Simulation summary

With r²SCAN0, we obtain for hcp Y in P63/mmc an elastic constant C33 of 105 GPa, an elastic constant C44 of 31.0 GPa and an elastic constant C66 of 32.3 GPa. In the lab, it shows a C33 of 76.9 GPa (295 K, measured values compiled by Hearmon), a C44 of 24.31 GPa (hcp, single crystal, 300 K) and a C66 of 24.7 GPa (hcp, 300 K).
With MS2, we obtain for Ti₃SiC₂ in P6₃/mmc a net moment of 0.0 μB/atom.
With r²SCAN+D3, we obtain for Nb₅Si₃ in I4/mcm an energy of formation of -0.8 eV/atom. When it is measured, the formation enthalpy is -0.629 eV/atom (298 K).
Calculations on α-Co₂Si with PBE yield a spin moment of Co of 0.42 μB.
Calculations on KEuSiS4 in P21 with LAK yield a spin moment of Eu of 6.39 μB.
Calculations on hauerite (MnS₂) with HSE06 yield a spin moment of Mn of 4.42 μB. In experiments on it, the ordered moment is 5 μB (pyrite, for Mn).
Calculations on zinc-blende CdSe in F-43m with optB86b-vdW yield a bulk modulus of 49 GPa. As measured, CdSe (P63mc) has a bulk modulus of 53.4 GPa.
Calculations on TiB in Pnma with MACE-MPA-0 (a learned potential that was trained on PBE), at its own relaxed structure and not DFT's yield a volume of 10 Å³/atom. When it is measured, the volume is 10.67 Å³/atom (diffraction).
With r2SCAN, we obtain for ilmenite NiTiO₃ in R-3 a lattice constant a of 5.022 Å and a lattice constant c of 13.740 Å. Measurements on NiTiO3 (R-3) find a = 5.028, c = 13.812 Å (powder, X-ray diffraction).
With r2SCAN, we obtain for CoGa₃ in P4₂/mnm a lattice constant a of 6.179 Å and a lattice constant c of 6.404 Å. Measurements on it find a = 6.26, c = 6.48 Å (CoGa3 type, tP16).
Calculations on Na₂O₂ in P-62m with vdW-DF-cx yield a volume of 13 Å³/atom. As measured, it has a volume of 12.48 Å³/atom (diffraction).
Calculations on Ag₂GeS₃ in Cmc2₁ with HSE06 yield a calculated band gap of 1.7 eV. As measured, Ag2GeS3 (Cmc21) has a band gap of 2.04 eV (powder, UV-vis diffuse reflectance).
With optB86b-vdW, we obtain for RbSc(SeO3)2 in P63mc a volume of 16 Å³/atom. Experimentally, it has a volume of 16.57 Å³/atom (298 K, diffraction).
With rev-vdW-DF2, we obtain for Ti2AlC MAX phase in P63/mmc a bulk modulus of 141 GPa. In the lab, it shows a bulk modulus of 139.6 GPa (300 K, resonant ultrasound spectroscopy).
Calculations on Zn4Si2O7(OH)2·H2O in Imm2 with r2SCAN yield a lattice constant a of 8.421 Å, a lattice constant b of 10.734 Å and a lattice constant c of 5.088 Å. Experiment gives it a = 8.366, b = 10.714, c = 5.113 Å (70 K, diffraction, on the paper's own axes).
Calculations on Na₂Zn₃(SeO₃)₄ in C2/c with HSE06 yield a volume of 15 Å³/atom. Measurements on it find a volume of 14.16 Å³/atom (293 K, diffraction).
Calculations on Cs2ZnGe3S8 in P21/c (on the r2SCAN+rVV10 structure) with PBE0 (remark: it relaxed far from the starting structure) yield a calculated least direct gap of 4.00 eV.
With HSE06, we obtain for FeB-type MnB in Pnma a spin moment of Mn of 3.27 μB.
Calculations on AuTeI in P2₁/c with RPBE (remark: it relaxed far from the starting structure) yield an energy of formation of -0.2 eV/atom.
Calculations on rock-salt MgO (on the r2SCAN structure) with G0W0@HSE06 yield a calculated least direct gap of 8.48 eV. Experimentally, it has a band gap of 7.7 eV (direct, optical).
Calculations on hcp Ho with revPBE yield a lattice constant a of 3.641 Å and a lattice constant c of 5.650 Å. Experimentally, it has a = 3.577, c = 5.619 Å (hexagonal).
Calculations on BeAl₆O₁₀ in P2₁/c with r2SCAN yield a lattice constant a of 8.918 Å, a lattice constant b of 13.810 Å, a lattice constant c of 9.547 Å and a cell angle β of 90.02 degrees.
With BLYP, we obtain for wurtz-stannite Cu₂CdSiS₄ a calculated least direct gap of 0.71 eV. Measurements on Cu2CdSiS4 (Pmn21) find a band gap of 2.45 eV (orthorhombic).
Calculations on Heusler Fe₂MnSi with rVV10 yield a lattice constant a of 5.609 Å. When it is measured, a = 5.663 Å (L21, 298 K).